{"compound": "L12 Al₃Lu", "system": "(001) biaxial strain, ε = -1%", "method": "PET-OMAD-S (machine-learned potential)", "volume per atom [A^3/atom]": 17.7}
{"compound": "MoRu₆Ti", "space_group": "No. 187", "system": "(11-20) biaxial strain, ε = +1.6%", "method": "GGA-PBE", "electronic DOS in a window of about ±0.2 eV centered on the Fermi energy [states/eV per atom]": 1.312, "total energy per atom referenced to zero strain [meV atom⁻¹]": 9.338, "average in-plane normal stress (+ tensile, − compressive) [GPa]": 6.625}
{"compound": "MoSe₄W", "system": "free-standing 2D crystal, in-plane εxx = εyy = +2%", "method": "HSE03", "calculated energy band gap [eV]": 1.73}
{"compound": "AlN", "system": "(0001) biaxial strain, ε = -1.6%", "method": "AM05", "calculated energy band gap [eV]": 4.58, "measured": "unstrained AlN (wurtzite, P63mc): band gap 6.23 eV"}
{"compound": "OPb₃Sn", "space_group": "No. 221", "method": "GGA-PBEsol", "bulk modulus B0 [GPa]": 62}
{"compound": "La2ScTiO6", "space_group": "Pm", "method": "PET-OMat-S (machine-learned potential)", "lowest q = 0 optical phonon frequency ν_opt (minus sign if imaginary) [cm-1]": 80.61}
{"compound": "Pt₂SeTe₃", "space_group": "No. 6", "method": "r²SCAN", "volume per atom [A^3/atom]": 25.2}
{"compound": "Al2CS", "space_group": "R3m", "method": "GGA-PBE", "lowest q = 0 optical phonon frequency ν_opt (minus sign if imaginary) [cm-1]": 149.7}
{"compound": "Cu₇Fe₃Sn₃", "space_group": "No. 173", "method": "GGA-PBE", "enthalpy of formation [eV per atom]": 0.13}
{"compound": "zinc-blende GeSi", "method": "GFN1-xTB (tight binding)", "Voigt–Reuss–Hill shear modulus [GPa]": 39.08, "Hill-averaged Young's modulus [GPa]": 100.1, "energy per atom referenced to the P-6m2 structure [meV atom⁻¹]": -2.86, "Poisson's ratio (Hill)": 0.281, "Vickers hardness predicted by an empirical model [GPa]": 5.900}
{"compound": "VW4C5", "space_group": "P-6m2", "method": "MACE-MPA-0 (machine-learned potential)", "lowest q = 0 optical phonon frequency ν_opt (minus sign if imaginary) [cm-1]": 79.60}
{"compound": "HoB2", "space_group": "P6/mmm", "method": "PBE+U", "volume per atom [A^3/atom]": 11.9, "measured": "volume 11.85 Å³/atom (diffraction)"}